Computed values

crystal & space group & system & theory & atomic volume [Å³/atom] & expt. \\
\hline
AlPdLi$_{2}$ & F$\bar{4}$3m & - & BLYP & 15 & volume 13.72 Å³/atom (diffraction) \\
TaRhNiCu & I-4m2 & - & optB88-vdW & 14 & - \\
ilmenite-type MgSnO3 & R-3 & - & DFT (LDA) & 11 & - \\
AuCdSr$_{2}$ & Amm2 & - & DFT-PBEsol & 31 & - \\
cooperite (PtS) & - & +1% strain applied along the [100] axis & DFT (LDA) & 18 & unstrained PtS (P42/mmc): volume 18.36 Å³/atom (diffraction) \\
Rb$_{3}$FrTe$_{2}$ & P$\bar{4}$m2 & - & PET-MAD-S 1.6 (machine-learned potential) & 54 & - \\
MoSe$_{3}$ & P6$_{3}$22 & - & DFT-r2SCAN & 23 & - \\
MgSe & P4$_{2}$/mnm & +1.6% equibiaxial strain in (100) & GAM & 29 & - \\